Simulation summary

We ran r2SCAN on KGaGeO4 in I-4 (I-4-ordered, unlike-pair fraction 100%) and found that its lattice parameter a is 5.499 Å, its unit cell dimension c is 7.456 Å, its density ρ is 3.615 g/cm^3 and its mean nearest-neighbour distance is 1.903 Å.
We ran PBEsol on KAuO2 in Cmcm and found that its density ρ is 5.784 g/cm^3, its mean nearest-neighbour distance is 2.181 Å, its lattice parameter a is 4.277 Å, its cell parameter along the b axis is 11.89 Å, its unit cell dimension c is 6.052 Å and its average K-site bond length (6 nearest neighbors) is 2.765 Å. As measured, KAuO2 (Pmmm) has a density of 7.06 g/cm³ (X-ray powder diffraction).
When ZrPt3Ge4 in Pm (same cell size and shape as ZrNi3Ge4) is calculated with r2SCAN, the mean nearest-neighbour distance is 2.482 Å and the average Pt-site bond length (first coordination sphere) is 2.682 Å.
We ran r2SCAN on NaGaCl3Br in Cm ([010] axis strained uniaxially by -2.4%) and found that its V/N is 29.3 A^3/atom.
We ran r2SCAN on AlAg2Cu5 in C2/m (remark: doubtful: it includes the strain energy of another functional's geometry) and found that its ΔHf is 0.02 eV/atom.
When ScPt2Ga in Cmcm is calculated with HSE06, the density of electronic states g(E) within roughly 0.2 eV on either side of the Fermi level is 0.326 states/eV per atom.
When LiZn2GaS4 in I-42m is calculated with B1WC, the calculated lowest direct band-gap energy E_dir is 3.542 eV.
When Mg3Hg4Se2Te5 in R3m (P = 6 GPa) is calculated with PET-MAD-S 1.6 (machine-learned potential), the V/N is 29.1 A^3/atom.
When ordered Ga0.5Al0.375In0.125As0.75Sb0.25 in Cm ([100] axis strained uniaxially by +2.4%) is calculated with PBEsol (remark: doubtful: the gap is so narrow that the bands may be inverted), the hole effective mass mh* harmonically averaged over directions is 0.307 m_e.
When ScAsO4 in P21/c is calculated with rSCAN, the hole effective mass mh* harmonically averaged over directions is 2.062 m_e.
When RbCeS2 in R-3m is calculated with r2SCAN, the largest local magnetic moment (spin contribution) is 0.990 Bohr magnetons.
We ran r2SCAN on AgGaS2 in R3m (same cell size and shape as AgAlS2) and found that its average electron effective mass is 0.30 m_e.
We ran optB88-vdW on WZrS4 in Cmm2 and found that its ΔHf is -1.27 eV/atom.
We ran r2SCAN+D4 on C38H52N2Te2 in P-1 and found that its hole effective mass mh* harmonically averaged over directions is 2.553 m_e.
When MoOBr4 in I4 is calculated with rev-vdW-DF2, the V/N is 25.7 A^3/atom.
We ran rVV10 on Pd2MnGa in Fm-3m and found that its net magnetic moment μ is 1.02 μB/atom.
We ran r2SCAN+rVV10 on HfTiMoS6 in R3 and found that its density ρ is 4.739 g/cm^3, its mean nearest-neighbour distance is 2.446 Å, its lattice parameter a is 5.993 Å, its unit cell dimension c is 17.39 Å and its average Ti-site bond length (6 nearest neighbors) is 2.436 Å.
We ran PET-OMat-S (machine-learned potential) on Na2SnBrI3 in I4mm (remark: without LO-TO splitting) and found that its highest optical phonon frequency at Γ is 180 cm^-1.
We ran GFN1-xTB (tight binding) on SiC in P3m1 (+2% uniaxial strain along [1-100]) and found that its average electron effective mass is 0.61 m_e. As measured, unstrained SiC (6H, P63mc) has an electron mass of 0.61 m_e.
We ran r2SCAN on Mn2IrRh2PtAl2 in P-4m2 and found that its transverse elastic wave velocity in the polycrystal is 3.058 km s⁻¹ and its elastic Debye temperature θD is 422.7 K.
We ran r2SCAN on AgNi2AlTe4 in I-42m and found that its density ρ is 5.984 g/cm^3, its mean nearest-neighbour distance is 2.533 Å, its lattice parameter a is 6.002 Å, its unit cell dimension c is 11.75 Å and its average Ni-site bond length (4 nearest neighbors) is 2.480 Å.
We ran PBEsol on ZnY2GeN4 in I-42m and found that its elastic constant C33 is 155.5 GPa, its elastic constant C44 is 25.22 GPa, its Poisson's ratio νH in the Hill approximation is 0.395, its longitudinal wave velocity of the polycrystalline aggregate is 5.606 km s⁻¹, its transverse elastic wave velocity in the polycrystal is 2.336 km s⁻¹ and its elastic Debye temperature θD is 322.4 K.
We ran r2SCAN on AlNi2Cu5 in C2/m (P = 5 GPa) and found that its first-shell Al bond distance (max.) is 2.542 Å and its volume change is -2.709 %.
When higher manganese silicide Mn4Si7 ([001] axis strained uniaxially by -0.8%) is calculated with HISS, the average electron effective mass is 1.31 m_e.
When downeyite (SeO2) ([100] axis strained uniaxially by -2.4%) is calculated with PBE0, the calculated band gap is 5.70 eV.
When C3H6N10Te3 in P1 (P = 2 GPa) is calculated with HSE06+D3(BJ), the density of electronic states g(E) within roughly 0.4 eV on either side of the Fermi level is 0.086 states/eV per atom.
We ran LDA on orthorhombic NiGe in Pnma (+2% biaxial strain in the (001) plane) and found that its density of electronic states g(E) within roughly 0.2 eV on either side of the Fermi level is 0.289 states/eV per atom.
We ran r2SCAN on NbV2P in Cmcm (-3% (001) biaxial strain) and found that its V/N is 13.5 A^3/atom.
We ran PBEsol on PbZrO3 in P2_1/m and found that its V/N is 13.7 A^3/atom. Measurements on PbZrO3 (Pbam) find a volume of 14.25 Å³/atom (300 K, diffraction).
We ran PBEsol on Co2CuAl3 in P4/mmm (+1.5% biaxial strain in the (100) plane, other dimensions held) and found that its density of electronic states g(E) within roughly 0.2 eV on either side of the Fermi level is 0.434 states/eV per atom, its energy relative to the unstrained structure is 6.087 meV per atom and its half-trace of the in-plane stress tensor (compression negative) is 5.252 GPa.
We ran r2SCAN on NaBaAgHfS4 in I-4 and found that its V/N is 25.8 A^3/atom.
We ran PBEsol on TiAuZn2 in P4/mmm and found that its ΔHf is -0.25 eV/atom.